Computed values

According to GLLB-SC, ordered Ga0.5Al0.5N [P3m1] has an electron effective mass of 0.25 m_0.
At the LAK level, Pb6SeTe5 [P-3m1] (+1% uniaxial strain along [11-20]) (remark: doubtful) shows an electron effective mass of 0.19 m_0.
According to PBE, ScAlO3 [C2/m] has an electron effective mass of 1.39 m_0.
At the PBE level, ordered In0.8Al0.2P0.8As0.2 [Imm2] shows an electron effective mass of 0.06 m_0.
According to PBE, ordered Cd0.5Zn0.5S0.2Se0.8 [Cm] has an electron effective mass of 0.08 m_0.
At the PBEsol level, LiGaO2 [Pna2_1] (-1.5% uniaxial strain along [010], other dimensions held) shows an electron effective mass of 0.40 m_0.
At the LDA level, rhombohedral LaAlO3 [R-3c] (+1% biaxial strain in the (0001) plane) shows an electron effective mass of 0.82 m_0.
According to PBE, InGaP2 [R3m] has an electron effective mass of 0.06 m_0. Measurements on InGaP2 (alloy, F-43m) find an electron mass of 0.092 m_e (film, optically detected cyclotron resonance).
According to LAK, ZrSnO4 [C2] (+1% biaxial strain in the (001) plane) has an electron effective mass of 0.68 m_0.
According to GLLB-SC, cubic NaAsF6 [Fm-3m] (on the lattice of NaPF6) has an electron effective mass of 1.28 m_0.
At the r²SCAN level, fluorite CdF2 shows an electron effective mass of 0.39 m_0. In experiments on it, the electron mass is 0.4 m_e.
At the r²SCAN level, ordered Si0.5Ge0.5 [P3m1] (+2% biaxial strain in the (10-10) plane) shows an electron effective mass of 0.30 m_0.
At the r²SCAN level, NaSbF6 [Fm-3m] (+1.6% uniaxial strain along [110], other dimensions held) shows an electron effective mass of 0.95 m_0.
According to LDA, ordered CuCl0.5I0.5 [P4mm] has an electron effective mass of 0.22 m_0.
At the vdW-DF-C09 level, MgGeO2 [P3m1] shows an electron effective mass of 0.84 m_0.
At the PBEsol level, ordered Cd0.6Zn0.4S0.6Se0.4 [R3m] (-3% uniaxial strain along [1-100]) shows an electron effective mass of 0.10 m_0.